First-principles data

r2SCAN gives Cs3IBr2 (space group P-6m2) an average volume per atom of 52 A^3/atom.

r2SCAN predicts that RhNi (space group R-3m) has a magnetic moment of 0.8 μB per atom.

PBE gives SrLaCoO4 (space group Cmcm) a formation energy of -2.4 eV per atom.

r2SCAN predicts that MgCd2ZnSe4 (space group Cm) has an effective mass of electrons of 0.14 m_e.

rSCAN predicts that CuAlTe2 (space group P3m1) (biaxially strained by -0.5% in the (0001) plane) has a calculated energy band gap of 0.0 eV. When unstrained CuAlTe2 (I-42d) is measured, the band gap is 2.06 eV.

PBE gives Sc6MgCdC2 (space group Fm-3m) an electronic DOS in a window of about ±0.2 eV centered on the Fermi energy of 1.305 states/eV per atom.

PBEsol predicts that rutile GeO2 (space group P42/mnm) (+1% biaxial strain parallel to (001), zero out-of-plane strain) has an average nearest-neighbour interatomic distance of 1.890 Å, a distance from oxygen to the closest atom in its first coordination shell of 1.890 Å and a maximum first-shell bond length around oxygen of 1.942 Å.

HSE06@PBE gives ordered Ga0.4Al0.6Sb (space group Imm2) (biaxially strained by -1.5% in the (100) plane) a calculated energy band gap of 1.2 eV.